First-principles data

* AgGaSTe (space group I212121), Ge substituting for Ga, 25% Ge: DFT-HSE06 theoretical widest gap near the Fermi level 0.543 eV, theoretical gap between filled and empty levels 0.000 eV
* BaGa₂O₄ (space group Ama2, orthorhombic), neutral vacant Ba site, cell size N_atoms = 42: r2SCAN+rVV10 theoretical widest gap near the Fermi level 3.034 eV, theoretical gap between filled and empty levels 0.625 eV
* Zn7SeTe6 (space group R3m), S substituting for Te (site 4 of 6), 1 in 18: PBE0 theoretical widest gap near the Fermi level 2.351 eV, theoretical gap between filled and empty levels 2.351 eV
* Mn3Si2Te6 (space group P-31c), neutral Te vacancy, 44-atom cell: DFT-HSE06 (remark: not the ground state) theoretical widest gap near the Fermi level 0.954 eV, theoretical gap between filled and empty levels 0.954 eV, net spin moment of the cell 60 μB, largest spin moment on one atom 4.696 μB
* chalcopyrite As₂SnZn: SCAN0 theoretical widest gap near the Fermi level 1.289 eV, theoretical gap between filled and empty levels 1.289 eV; vs measured: band gap 0.59 eV (single crystal)
* Ga₈S₂Se₃Te₃ (space group Cm, monoclinic): HSE06+D3(BJ) theoretical widest gap near the Fermi level 1.195 eV, theoretical gap between filled and empty levels 1.195 eV
* Mg2Cd5STe6 (space group Cm), Se substituting for Te (site 5 of 6), 1 in 12: DFT-HSE06 theoretical widest gap near the Fermi level 1.671 eV, theoretical gap between filled and empty levels 1.671 eV
* Cd₈SSeTe₆ (space group Cm, monoclinic), neutral vacant Te site (site 5 of 6), cell size N_atoms = 32: DFT-HSE06 theoretical widest gap near the Fermi level 1.367 eV, theoretical gap between filled and empty levels 1.367 eV
* NaO₈Rb₃W₂ (space group P3̄m1, trigonal), Cl atom occupying an O lattice site (2-fold site), site fraction 1/24: DFT-HSE06 theoretical widest gap near the Fermi level 3.118 eV, theoretical gap between filled and empty levels 2.398 eV, net spin moment of the cell 1 μB
* tetradymite (Bi2Te2S) (space group R-3m), Sb substituting for Bi, 1 in 14: DD-r2SCANH theoretical widest gap near the Fermi level 0.785 eV, theoretical gap between filled and empty levels 0.785 eV; vs measured: undoped Bi2Te2S (R-3m): band gap 0.22 eV (polycrystal, from the Seebeck coefficient against temperature)
* F₅KZr (space group Immm, orthorhombic): DD-RSH-CAM theoretical widest gap near the Fermi level 13.67 eV, theoretical gap between filled and empty levels 13.67 eV
* Al₂Ga₆NP₇ (space group R3m, rhombohedral), Te atom occupying a P lattice site (site 3 of 7), site fraction 1/21: r2SCAN+D4 theoretical widest gap near the Fermi level 0.524 eV, theoretical gap between filled and empty levels 0.000 eV
* As₂Cd (space group I4₁22, tetragonal): DFT-HSE06 theoretical widest gap near the Fermi level 1.029 eV, theoretical gap between filled and empty levels 1.029 eV; vs measured: band gap 1.0 eV (tetragonal)
* AsRhS (space group Pca2₁, orthorhombic), Ru atom occupying a Rh lattice site, site fraction 1/8: DFT-PBEsol theoretical widest gap near the Fermi level 1.073 eV, theoretical gap between filled and empty levels 0.000 eV; vs measured: undoped AsRhS (phase not stated): band gap 1.2 eV
* F₆Ni₂Sr (space group P3̄1m, trigonal), Pt atom occupying a Ni lattice site, site fraction 1/6: DFT-PBEsol (remark: doubtful: the cell isn't fully relaxed) theoretical widest gap near the Fermi level 1.212 eV, theoretical gap between filled and empty levels 1.212 eV
* KHO (space group P21/c): DFT-HSE06 (remark: doubtful: the cells may differ in a second way, such as a distortion that only some of them made, so their differences needn't come from the stated change) theoretical widest gap near the Fermi level 5.467 eV, theoretical gap between filled and empty levels 5.467 eV
* CdMg₂Te₄Zn (space group Amm2, orthorhombic), Al atom occupying a Cd lattice site, site fraction 1/4: DFT-HSE06 theoretical widest gap near the Fermi level 2.176 eV, theoretical gap between filled and empty levels 0.000 eV
* GaAl2P3 (space group P21), Zn substituting for Ga, 1 in 4: DFT-HSE06 theoretical widest gap near the Fermi level 2.195 eV, theoretical gap between filled and empty levels 0.000 eV
* In5AlAs4Sb2 (space group P3m1), Zn substituting for In (site 2 of 5), 1 in 15: DFT-HSE06 theoretical widest gap near the Fermi level 0.229 eV, theoretical gap between filled and empty levels 0.000 eV
* Al2TaNbO8 (space group Cm), neutral O vacancy (site 7 of 8), 36-atom cell: DFT-r2SCAN theoretical widest gap near the Fermi level 2.971 eV, theoretical gap between filled and empty levels 1.058 eV
* double perovskite La₂MgO₆Ti, Lu atom occupying a La lattice site, site fraction 1/8: DFT-HSE06 (remark: doubtful: the cell isn't fully relaxed) theoretical widest gap near the Fermi level 5.027 eV, theoretical gap between filled and empty levels 5.027 eV
* stannite Cu2CdSnSe4 (space group I-42m): AM05 theoretical widest gap near the Fermi level 0.449 eV, theoretical gap between filled and empty levels 0.000 eV; vs measured: band gap 0.89 eV
* ordered Mg₀.₈₇₅Zn₀.₁₂₅O (space group P4/mmm, tetragonal), neutral vacant O site (site 1 of 4), cell size N_atoms = 32: MN15 theoretical widest gap near the Fermi level 4.699 eV, theoretical gap between filled and empty levels 4.699 eV
* AlCuSSe (space group I2₁2₁2₁, orthorhombic), P atom occupying a S lattice site, site fraction 1/8: DFT-PBEsol (remark: doubtful: the moment doesn't fit the electron count, so bands are partly filled on this k-mesh) theoretical widest gap near the Fermi level 1.240 eV, theoretical gap between filled and empty levels 0.000 eV
* Cs2HgClBr3 (space group Immm): DFT-PBEsol theoretical widest gap near the Fermi level 1.193 eV, theoretical gap between filled and empty levels 1.193 eV
* CsF₆NaPb (space group P312, trigonal): TPSSh theoretical widest gap near the Fermi level 5.193 eV, theoretical gap between filled and empty levels 5.193 eV
* MgV2O6 (space group C2/m), Se substituting for V, 1 in 6: DD-r2SCANH (remark: doubtful) theoretical widest gap near the Fermi level 2.603 eV
* rutile F₂Ni (space group P4₂/mnm, tetragonal), Cl atom occupying a F lattice site, site fraction 1/16: DD-RSH-CAM theoretical widest gap near the Fermi level 7.849 eV, theoretical gap between filled and empty levels 7.849 eV, net spin moment of the cell 0.000 μB, largest spin moment on one atom 1.882 μB; vs measured: undoped F2Ni (P42/mnm): band gap 9.0 eV
* ordered Hg₀.₂₅Zn₀.₇₅Te (space group Pmn2₁, orthorhombic): evGW@r2SCAN theoretical widest gap near the Fermi level 1.744 eV, theoretical gap between filled and empty levels 1.744 eV
* NaAgF4 (space group Fmmm), Mg substituting for Na, 1 in 4: DFT-HSE06 theoretical widest gap near the Fermi level 3.244 eV, theoretical gap between filled and empty levels 0.000 eV, net spin moment of the cell 1 μB, largest spin moment on one atom 0.325 μB
* InGaAl3N5 (space group Cm), C substituting for N (next to 2 Al, 1 Ga and 1 In), 1 in 15: DFT-HSE06 theoretical widest gap near the Fermi level 1.793 eV, net spin moment of the cell 1 μB, largest spin moment on one atom 0.400 μB
* CuIO₆Sr (space group P312, trigonal), neutral H interstitial, cell size N_atoms = 27: DFT-HSE06 (remark: doubtful: two programs disagree under PBEsol) theoretical widest gap near the Fermi level 2.301 eV, theoretical gap between filled and empty levels 2.301 eV, net spin moment of the cell 5 μB, largest spin moment on one atom 1.105 μB